DFT results

- ZrPtPd2 in P4/mmm: HSE06 elastic tensor component C13 144.1 GPa, elastic tensor component C33 311.5 GPa, elastic tensor component C44 104.9 GPa, isotropic Poisson ratio (VRH) 0.297, longitudinal wave velocity of the polycrystalline aggregate 5.062 km s⁻¹, aggregate shear-wave velocity V_S 2.720 km s⁻¹
- Sr2ZnO3 in Immm: DSH calculated band gap 5.0 eV
- 2H-WS2 in P6_3/mmc: rVV10 average lattice thermal conductivity at 300 K 105.2 W m⁻¹ K⁻¹, lattice thermal conductivity κ_⊥ (normal to c) at 300 K 156.1 W m⁻¹ K⁻¹, directionally averaged lattice thermal conductivity at 300 K without isotope scattering 141.1 W m⁻¹ K⁻¹ [expt.: thermal conductivity 53 W/(m K) (bilayer), thermal conductivity 124 W/(m K) (in the basal plane, 295 K)]
- RhCu7 in P4/mmm: r²SCAN+SOC E_f 0.0 eV/atom
- Ca3LaPd2Zn4 in C2: PBEsol longitudinal wave velocity of the polycrystalline aggregate 3.990 km s⁻¹, aggregate shear-wave velocity V_S 2.067 km s⁻¹, elastic Debye temperature θ_D 248.0 K
- Zn2RhCu in P4mm: PET-OMat-S (machine-learned potential) E_f -0.2 eV/atom
- LaPtZn2 in R3m: MACE-MPA-0 (machine-learned potential) bulk modulus B 67 GPa
- GaAlAs2 in Pmm2, on the lattice of GaAlP2: HSE06 calculated band gap 1.8 eV
- ordered Sn0.25Si0.75O2 in C2/m: PBEsol lowest optical-branch frequency at the BZ center (negative for an imaginary mode) 172.8 cm^-1, average lattice thermal conductivity at 300 K 18.29 W m⁻¹ K⁻¹, directionally averaged lattice thermal conductivity at 300 K without isotope scattering 18.75 W m⁻¹ K⁻¹
- Cs2AgInCl6 double perovskite in Fm-3m: r²SCAN+D3(BJ) average high-frequency dielectric constant 3.419, directionally averaged long-wavelength refractive index 1.849, n_e − n_o 0.000
- Nb3MoRu2 in Cmmm, under biaxial strain of +0.75% in the (001) plane: HSE06 calculated band gap 0.0 eV
- SrCa3Te2S2 in Cmmm: PBEsol lowest optical-branch frequency at the BZ center (negative for an imaginary mode) 22.30 cm^-1, average high-frequency dielectric constant 5.973, directionally averaged long-wavelength refractive index 2.444
- ZnSb in P-1: HSE06 calculated band gap 0.0 eV [expt.: ZnSb (Pbca): band gap 0.56 eV (298 K, from conductivity slope or optical absorption edge, not stated which)]
- Mg2Al2Se3Te2 in P-3m1: r²SCAN+D3(BJ) hole effective mass (harmonic mean over directions) 0.699 mₑ
- Cd2Zn3S2Te3 in R3m, at 1.5 GPa: DD-r²SCANH calculated band gap 1.2 eV
- BeCdGe2P4 in I-4: HSE06 elastic tensor component C13 58.36 GPa, elastic tensor component C33 135.3 GPa, elastic tensor component C44 66.18 GPa, isotropic Poisson ratio (VRH) 0.238, longitudinal wave velocity of the polycrystalline aggregate 6.112 km s⁻¹, aggregate shear-wave velocity V_S 3.583 km s⁻¹